Simulation summary

Calculations on TmAgPb (P-62m) with r²SCAN (remark: 4f moments left out) yield a net magnetic moment of 0.00 μB/atom.
Calculations on Be<sub>2</sub>F<sub>6</sub>Mg (No. 121) with r²SCAN yield a volume of 21.0 Å³/atom.
With r²SCAN+U, we obtain for Ca<sub>2</sub>FeGaO<sub>5</sub> (No. 46) a net magnetic moment of 0.00 μB/atom.
With r²SCAN, we obtain for K2LiScSb2 (P-4m2) a net magnetic moment of 0.00 μB/atom.
With r²SCAN+U+rVV10, we obtain for MgMn3NCl5 (P21/m) a density of 3.29 g/cm³ and an energy above competing phases of 60 meV/atom.
Calculations on Li<sub>3</sub>O<sub>8</sub>V<sub>3</sub> (No. 5) with r²SCAN yield a density of 3.57 g/cm³, an energy above competing phases of 70 meV/atom and a cohesive energy of 5.48 eV/atom.
With r²SCAN+U, we obtain for AgFeMnO<sub>4</sub> (No. 13) a volume of 13.2 Å³/atom.
With r²SCAN, we obtain for AsGdLuS (No. 160) a formation energy of -1.97 eV/atom.
Calculations on AsLiO<sub>8</sub>Ta<sub>2</sub> (No. 1) with r²SCAN yield a net magnetic moment of 0.00 μB/atom.
Calculations on calcite-type scandium borate with r²SCAN yield a calculated least direct gap of 4.81 eV.
Calculations on Ni(SH)2 (R-3) with r²SCAN yield a formation energy of -0.22 eV/atom.
When In0.5Al0.5Cl2 (Pnma) is measured, the volume is 29.78 Å³/atom (298 K, diffraction). Calculations on ordered In0.5Al0.5Cl2 (P21/c) with r²SCAN+rVV10 yield a volume of 28.2 Å³/atom.
With r²SCAN, we obtain for AgBiO2 (C2/m) a net magnetic moment of 0.00 μB/atom.
Calculations on Cr<sub>5</sub>CsSe<sub>6</sub>Te<sub>2</sub> (No. 12) with GGA-PBE yield a volume of 24.2 Å³/atom.
With r²SCAN, we obtain for FeNi<sub>4</sub>Th (No. 216) a largest atomic moment of 3.25 μB, a magnetisation of 0.58 T, a size of the spin polarisation at Fermi level of 49 % and a lead of parallel spins over the best other order of 44 meV per magnetic atom.
In experiments on Na2S (Fm-3m), the density is 1.856 g/cm³ (293 K) and the cohesive energy is 2.94 eV per atom (heats of formation). Calculations on sodium sulfide (No. 189) with r²SCAN yield a density of 2.06 g/cm³, an energy above competing phases of 42 meV/atom and a cohesive energy of 2.93 eV/atom.
Calculations on Cs3Cr4O12 (R3) with r²SCAN+rVV10 yield a net magnetic moment of 0.00 μB/atom.
Calculations on CaMoO<sub>3</sub> (No. 2) (element: Li) with the filling of voids (a learned potential's choice of filling) yield a Li atoms taken up per formula unit of 0.5.
Calculations on Hg2CdTe3 (Cmc21) with r²SCAN+rVV10 yield a net magnetic moment of 0.00 μB/atom.
With r²SCAN, we obtain for NaTcO(AsO4) (Pna21) a largest atomic moment of 1.50 μB and a magnetisation of 0.00 T.
With HSE, we obtain for BaFO<sub>2</sub>Sc (No. 123) a calculated band gap of 4.84 eV.
Calculations on CrGaO<sub>6</sub>V<sub>2</sub> (No. 1) with r²SCAN+U yield a formation energy of -2.37 eV/atom.
Calculations on elpasolite Cs<sub>2</sub>F<sub>6</sub>LaNa with r²SCAN yield a density of 4.54 g/cm³ and a cohesive energy of 4.70 eV/atom.
With r²SCAN, we obtain for Ta<sub>6</sub>Zn<sub>7</sub> (No. 166) a density of 12.92 g/cm³, an energy above competing phases of -25 meV/atom, a cohesive energy of 4.62 eV/atom and a states at Fermi level of 0.326 per eV per atom.